Computed values

r2SCAN run on Be2ZnS3 in Fdd2, orthorhombic finished: refractive index for light polarized along the a axis = 2.273, refractive index for light polarized along the b axis = 2.271, nc = 2.259
r2SCAN run on Ag4TiSe4 in I-42m finished: no = 2.820, nc = 2.764
r2SCAN run on Bi2MgCaBa in Cmc2_1, orthorhombic finished: refractive index for light polarized along the a axis = 3.283, refractive index for light polarized along the b axis = 3.282, nc = 3.268
r2SCAN run on BeZn3O4 in I-42m, tetragonal finished: no = 1.973, nc = 1.972
r2SCAN run on Ba3B6O13H2 in Pc, monoclinic finished: n for E ∥ (θ = 31° from z, φ = 180° from x) = 1.674, refractive index for light polarized along the b axis = 1.684, n for E ∥ (θ = 59° from z, φ = 0° from x) = 1.687
r²SCAN and r²SCAN+rVV10 run on Au2SrF12 in P-4m2, tetragonal finished: no = 1.570, nc = 1.581
r2SCAN run on BaAu2GeSe2S2 in C2 finished: n for E ∥ (θ = 52° from z, φ = 0° from x) = 2.467, refractive index for light polarized along the b axis = 2.574, nc = 2.779
r2SCAN run on Cu2TeS3 in Cc, monoclinic finished: n for E ∥ (θ = 16° from z, φ = 180° from x) = 3.152, refractive index for light polarized along the b axis = 3.534, n for E ∥ (θ = 74° from z, φ = 0° from x) = 3.541
r2SCAN run on Li2ZnSnS4 in Pc finished: refractive index with the optical electric field parallel to the z axis = 2.122, refractive index for light polarized along the b axis = 2.169, refractive index for light polarized along the a axis = 2.172
r2SCAN run on BaZn2(BO3)2 in P212121 finished: refractive index for light polarized along the a axis = 1.768, refractive index for light polarized along the b axis = 1.718, nc = 1.764
r2SCAN run on GePN3 in P2_1, monoclinic finished: n for E ∥ (θ = 88° from z, φ = 0° from x) = 2.027, refractive index for light polarized along the b axis = 2.060, n for E ∥ (θ = 2° from z, φ = 180° from x) = 2.171
r²SCAN and r²SCAN+rVV10 run on BaAsSe2 in C2, monoclinic finished: n for E ∥ (θ = 5° from z, φ = 0° from x) = 2.408, refractive index for light polarized along the b axis = 2.448, n for E ∥ (θ = 85° from z, φ = 180° from x) = 3.049
r2SCAN run on langasite-type NbAl3Sr3Si2O14 finished: no = 1.749, nc = 1.788
r2SCAN run on TiCu2Ag2S4 in I-42m, tetragonal finished: no = 2.732, nc = 2.659
r2SCAN run on In3ScS6 in R3, rhombohedral finished: no = 2.791, nc = 2.770
r2SCAN run on IrSF in P3m1, trigonal finished: no = 3.294, nc = 2.036
r²SCAN and r²SCAN+rVV10 run on InBiSe3 in Cmc2_1, orthorhombic finished: refractive index for light polarized along the a axis = 3.434, refractive index for light polarized along the b axis = 2.898, nc = 3.271
r2SCAN run on Li2B10H10 in P6422 finished: no = 1.666, nc = 1.693
r2SCAN run on As2S5 in Fdd2, orthorhombic finished: refractive index for light polarized along the a axis = 2.250, refractive index for light polarized along the b axis = 2.648, nc = 2.026; vs experiment: As2S5 (amorphous): refractive index = 2.2 (at 633 nm)
r2SCAN run on SnTi3O8 in P2, monoclinic finished: refractive index for light polarized along the b axis = 2.315, n for E ∥ (θ = 14° from z, φ = 0° from x) = 2.470, n for E ∥ (θ = 76° from z, φ = 180° from x) = 2.485
r2SCAN run on Cs2LiPO4 in Cmc21 finished: refractive index for light polarized along the a axis = 1.638, refractive index for light polarized along the b axis = 1.627, nc = 1.621
r2SCAN run on TaCu3Se3S in R3m, rhombohedral finished: no = 2.537, nc = 2.516
r2SCAN run on Ca2ZnSb2 in Cmc21 finished: refractive index for light polarized along the a axis = 3.373, refractive index for light polarized along the b axis = 3.324, nc = 3.295
r2SCAN run on C5H8LiNO4 in P1 finished: n for E ∥ (θ = 10° from z, φ = 21° from x) = 1.537, n for E ∥ (θ = 85° from z, φ = −99° from x) = 1.610, n for E ∥ (θ = 82° from z, φ = 170° from x) = 1.631
r2SCAN run on Ba2S3 in I41md finished: no = 2.232, nc = 2.174
r2SCAN run on SrBiO5N in Cm, monoclinic finished: n for E ∥ (θ = 2° from z, φ = 0° from x) = 1.789, refractive index for light polarized along the b axis = 1.844, n for E ∥ (θ = 88° from z, φ = 180° from x) = 1.924
r²SCAN and r²SCAN+rVV10 run on Sr9As4S15 in R3m, rhombohedral finished: no = 2.265, nc = 2.238
r2SCAN run on NaNO2 in Imm2 finished: refractive index for light polarized along the a axis = 1.348, refractive index for light polarized along the b axis = 1.636, nc = 1.439; vs experiment: refractive index = 1.631 (single crystal, at 1014 nm, greatest principal value), refractive index = 1.4125 (single crystal, along c, minimum deviation)
r2SCAN run on Al3AgAs2Te2 in P-4m2, tetragonal finished: no = 2.805, nc = 2.877
r²SCAN and r²SCAN+rVV10 run on Cd3HgTe4 in I-42m, tetragonal finished: no = 2.952, nc = 2.947
r2SCAN run on BaK4Si3O9 in Ama2, orthorhombic finished: refractive index for light polarized along the a axis = 1.603, refractive index for light polarized along the b axis = 1.605, nc = 1.601
r2SCAN run on InYS3 in Ama2, orthorhombic finished: refractive index for light polarized along the a axis = 2.334, refractive index for light polarized along the b axis = 2.059, nc = 2.351